LaScPt2Zn in I-4m2 by SevenNet-0 (machine-learned potential) => atomic volume 21.0 Å³/atom
NiCu in Amm2 by SevenNet-l3i5 (machine-learned potential) => atomic volume 11.2 Å³/atom
K3Au2I in P4/mmm by WC => atomic volume 32.3 Å³/atom
Al2Tl2SSe3 in P3m1, (0001) in-plane biaxial strain of -1% by PBEsol => atomic volume 22.1 Å³/atom
PtS2 in R-3m by r2SCAN+D3(BJ) => atomic volume 19.1 Å³/atom [measured: PtS2 (P-3m1): volume = 18.26 Å³/atom (diffraction)]
Hf5TiS6 in P-62m by PET-OMAD-S (machine-learned potential) => atomic volume 16.3 Å³/atom
TiRh3 in Pm-3m, [001] axis strained uniaxially by -1.5% by PET-OMAD-S (machine-learned potential) => atomic volume 13.6 Å³/atom [measured: unstrained TiRh3 (Pm-3m): volume = 13.96 Å³/atom (diffraction)]
Al4PAs2Sb in R3m, at 1.5 GPa by LDA => atomic volume 23.0 Å³/atom